At the DFT-PBEsol level, rhombohedral BiTiAl₂O₆ (bismuth titanium aluminum oxide) [R3, #146] shows a density of 6.519 g/cm³, a mean distance to the nearest neighbour of 1.952 Å, a lattice constant a of 5.191 Å, a lattice constant c of 13.32 Å and a mean distance from the Ti site to its 6 nearest neighbours of 2.079 Å.

According to RPBE, CuPt-ordered GaP₀.₅As₀.₅ (+2.25% biaxial strain parallel to (0001)) has a lowest optical phonon at the zone centre (negative if imaginary) of 69.45 cm⁻¹.

At the DFT-PBE level, MgFeSe2 [Cm] shows a largest spin moment on one atom of 3.379 μB.

According to PET-OMat-S (machine-learned potential), orthorhombic Hf₃Ni₂Si₃ (hafnium nickel silicide) [Cmcm, #63] ((001) in-plane biaxial strain of -3%, no out-of-plane cell relaxation) has an energy relative to the unstrained cell of 35.98 meV/atom and a mean in-plane stress, positive in tension of -13.53 GPa.

At the LAK level, monoclinic AsH₈Na₂O₁₀P [Pm, #6] (remark: doubtful) shows a hole mass (harmonic mean over directions) of 7.781 m_e.

According to DFT-PBE, orthorhombic BrCl₅Na₆ [Cmmm, #65] (-1% biaxial strain parallel to (010)) (remark: without LO-TO splitting) has a highest zone-center phonon of 206 cm-1.

According to PET-OMat-S (machine-learned potential), tetragonal Fe-Co-Ni compound Fe₂CoNi [P4/mmm, #123] ([001]–[100] shear strain: +3%) has an energy relative to the unstrained cell of 3.283 meV/atom and a shear stress of 3.057 GPa.

At the DFT-PBEsol level, MgSc2S4 [Fd-3m] (-1.5% biaxial strain in the (001) plane) shows a density of 2.745 g/cm³, a mean distance to the nearest neighbour of 2.464 Å, a shortest distance from Mg to its first shell of neighbours of 2.428 Å, a longest distance from Mg to its first shell of neighbours of 2.428 Å and a strain normal to the (001) plane of 1.993 %.

At the DFT-PBE level, cubic CsOs₂O₆ (cesium osmium oxide) [Fd3̄m, #227] (uniaxial [001] strain of +1%) shows a volume of 15.2 Å³/atom.

At the DFT-PBE level, monoclinic cadmium metasilicate [C2/m, #12] (-3% biaxial strain parallel to (100)) shows an electron effective mass of 0.39 m_e.

At the DFT-PBE level, a nanosheet of NbTiS₄ (niobium titanium sulfide) (cell parameters taken from NbWS₄) shows a density of states within about 0.2 eV of the Fermi level of 0.490 states/eV per atom, a spin polarisation near the Fermi level of 41.30 % and a largest spin moment on one atom of 0.298 μB.

At the DFT-PBEsol level, a nanosheet of NbSSe shows a density of states within about 0.2 eV of the Fermi level of 0.671 states/eV per atom.

At the TASK level, Cd2Hg2S3Se [P3m1] shows a hole mass (harmonic mean over directions) of 0.305 m_e.

At the MS2 level, rhombohedral lanthanum scandate [R3̄c, #167] shows a formation energy of -3.72 eV/atom.

According to DFT-PBEsol, hexagonal Rh-Co compound RhCo₃ [P6̄m2, #187] (uniaxial [0001] strain of +2.4%) has a density of states within about 0.4 eV of the Fermi level of 1.155 states/eV per atom, a largest spin moment on one atom of 1.635 μB, an energy relative to the unstrained cell of 7.230 meV/atom and a uniaxial stress, positive in tension of 8.677 GPa.

According to PBE+D3(BJ), arsenolamprite (arsenic) has a volume of 21.7 Å³/atom. As measured, it has a volume of 22.43 Å³/atom (diffraction).